According to Stillinger-Weber (force field), Hg3Zn3Te2SSe3 (P31m, trigonal) has a compression modulus of 62 GPa.
According to GFN1-xTB (tight binding), SnSi7C8 (Cm) has a compression modulus of 198 GPa.
At the WC level, Zn3CdO4 (P-43m) shows a compression modulus of 158 GPa.
At the PET-OMat-S (machine-learned potential) level, Mo3W3CoIr (R3, rhombohedral) shows a compression modulus of 267 GPa.
At the GGA-PBE level, Y2Al5In (I4/mmm) shows a compression modulus of 71 GPa.
As measured, AlN (P63mc) has a bulk modulus of 211 GPa. At the r²SCAN+rVV10 level, AlN (P-6m2, hexagonal) shows a compression modulus of 108 GPa.
According to Stillinger-Weber (force field), ZnCd3Te3Se (R3m, rhombohedral) has a compression modulus of 48 GPa.
At the SevenNet-0 (machine-learned potential) level, V5CrSi2 (P-4m2, tetragonal) shows a compression modulus of 199 GPa.
According to SevenNet-l3i5 (machine-learned potential), ScGaIn2O6 (R3) has a compression modulus of 165 GPa.
According to PET-OMat-S (machine-learned potential), Ti8CN3 (Cmmm) has a compression modulus of 194 GPa.
According to PBE+D3(BJ), SiGe3C2O4 (C2, monoclinic) has a compression modulus of 68 GPa.
At the PET-OMat-S (machine-learned potential) level, Hf2Zr2C3N (R-3m) shows a compression modulus of 230 GPa.
At the CHGNet 0.3.0 (machine-learned potential) level, MoW3O12 (Im-3m, cubic) shows a compression modulus of 189 GPa.
According to GGA-PBEsol, In2Ga4As5Sb (Cm, monoclinic) has a compression modulus of 60 GPa.
According to PET-MAD-S 1.6 (machine-learned potential), YSc3Cu4 (Im-3m, cubic) has a compression modulus of 80 GPa.
According to PBE+D3, MgCd3O4 (Pm-3m, cubic) has a compression modulus of 129 GPa.
According to MACE-MPA-0 (machine-learned potential), GaAl2InO6 (Cm) has a compression modulus of 148 GPa.
At the GGA-PBEsol level, zinc-blende SiGe shows a compression modulus of 82 GPa.
According to SevenNet-0 (machine-learned potential), Li2BaSrF6 (P4/mmm, tetragonal) has a compression modulus of 68 GPa.
At the GGA-PBEsol level, TaNbC2 (P4/mmm, tetragonal) shows a compression modulus of 336 GPa.
At the EAM (force field) level, AlAg3 (Pm-3m, cubic) shows a compression modulus of 96 GPa.
According to PET-OMat-S (machine-learned potential), Fe8Co4Ni3Pd (Pmm2, orthorhombic) has a compression modulus of 149 GPa.
At the PET-OMAD-S (machine-learned potential) level, TiTaRu4Al2 (R-3m, rhombohedral) shows a compression modulus of 218 GPa.
According to GGA-PBEsol, Mg2VBr6 (P-31m) has a compression modulus of 45 GPa.
At the PET-OMAD-S+D3(BJ) (machine-learned potential) level, Al3In5Ga2As10 (Pm, monoclinic) shows a compression modulus of 64 GPa.
According to PET-MAD-S 1.6+D3(BJ) (machine-learned potential), Ga3Al3As2PSb3 (P31m, trigonal) has a compression modulus of 64 GPa.
At the MACE-MPA-0 (machine-learned potential) level, Pd2NiIr5Si8 (Cm, monoclinic) shows a compression modulus of 184 GPa.
According to MACE-MPA-0 (machine-learned potential), MgHfRe2Fe2 (Pm, monoclinic) has a compression modulus of 165 GPa.
At the MACE-MPA-0 (machine-learned potential) level, TiV3O8 (P2/m, monoclinic) shows a compression modulus of 207 GPa.
According to GGA-PBEsol, In2GaTe2Se (P3m1, trigonal) has a compression modulus of 50 GPa.
According to MACE-MPA-0 (machine-learned potential), In4Ga2P3SbAs2 (Cm, monoclinic) has a compression modulus of 57 GPa.
As measured, In (I4/mmm) has a bulk modulus of 41.1 GPa (300 K). At the GGA-PBEsol level, bct In shows a compression modulus of 45 GPa.